First-principles data

## ruthenium boride RuB (space group P6$_{3}$/mmc, No. 194)
PBEsol+SOC results
lowest zone-centre optic mode frequency (negative when imaginary): 209.0 cm^-1

## Cd$_{3}$Zn$_{2}$Se$_{4}$Te (space group Imm2, No. 44)
r²SCAN results
harmonic mean of the directional hole effective masses: 0.530 m₀

## niobium palladium germanide NbPdGe (space group P-62m, No. 189)
AM05 results
enthalpy of formation: -0.53 eV per atom

## CuSeO3 (space group P-1)
HSE06+D3(BJ) results
remark: not the ground state
V/N: 13.7 Å^3/atom
experiment: CuSeO3 (P21/c): volume 13.36 Å³/atom (diffraction)